Au$_{4}$TeSe$_{5}$ (space group I4/m) | optB88-vdW | density of states within about 0.2 eV of the Fermi energy 0.425 states/eV per atom
CuAgHgSnS4 (space group I-4), +2.25% biaxial strain in the (001) plane | HSE06 | calculated lowest direct band-gap energy E$_{dir}$ 0.755 eV | strain energy 4.238 meV per atom | direction-averaged in-plane stress σ$_{ip}$ (positive for tension) 1.361 GPa
Al2PAs (space group P3m1), +2.4% biaxial strain in the (0001) plane | LDA | calculated E$_{gap}$ 1.5 eV
ScInAl$_{2}$N$_{4}$ (space group R$\bar{3}$m) | r²SCAN | hole eff. mass (directional harmonic avg.) 0.696 m_e
In2Al3AsP4 (space group R3m) | LDA | CBM effective mass 0.36 m_e
Ti$_{2}$SiGe (space group Pm) | LDA | density of states within about 0.4 eV of the Fermi energy 0.453 states/eV per atom | ΔE$_{mix}$ vs. Cmcm TiSi and Cmcm TiGe 10.50 meV per atom
Sr$_{3}$Y$_{2}$Ag$_{2}$O$_{5}$Se$_{2}$ (space group I4/mmm) | SevenNet-l3i5 (machine-learned potential) | frequency of the lowest Γ-point optical mode (negative values denote imaginary frequencies) -118.5 cm-1
CaClI (space group C2/m) | r2SCAN+D3(BJ) | cell volume per atom 34 Å³/atom
LiCo$_{2}$Si (space group Fm$\bar{3}$m) | HISS | density of states within about 0.2 eV of the Fermi energy 0.220 states/eV per atom | average band velocity magnitude at E$_{F}$ 9.049 10⁵ m/s
La$_{2}$AgMg (space group Amm2) | HSE06 | frequency of the lowest Γ-point optical mode (negative values denote imaginary frequencies) 69.06 cm-1
Nb$_{2}$WPt (space group Immm) | PET-OMat-S (machine-learned potential) | highest Γ-point phonon frequency of the simulation cell 210.2 cm-1
KLuIn2Br6 (space group R3) | r²SCAN (remark: doubtful) | CBM effective mass 1.17 m_e
arsenic triselenide (space group Pnma) | rev-vdW-DF2 (remark: doubtful: it relaxed to a cell whose proportions differ from the given one's by over 8%) | cell volume per atom 25 Å³/atom; vs experimental value: As2Se3 (P21/c): volume 25.93 Å³/atom (diffraction)
Ag$_{3}$TaSe$_{2}$Te$_{2}$ (space group Cmm2) | r²SCAN | frequency of the lowest Γ-point optical mode (negative values denote imaginary frequencies) 34.64 cm-1 | directionally averaged lattice thermal conductivity κ$_{L}$ at 300 K 1.891 W m⁻¹ K⁻¹ | average lattice thermal conductivity of the isotopically pure crystal at 300 K 1.898 W m⁻¹ K⁻¹
SrGaAlS$_{4}$ (space group P4/nbm) | PBEsol (remark: without LO-TO splitting) | highest Γ-point phonon frequency 479 cm-1
Ti$_{2}$ZnSn (space group I$\bar{4}$m2) | PBEsol | cell volume per atom 17 Å³/atom